Na2U2SiO8F2 (I41/amd): calculated and measured properties

Volume
- calculated, r²SCAN: 14.88 Å³/atom
- measured: 14.85 Å³/atom (diffraction)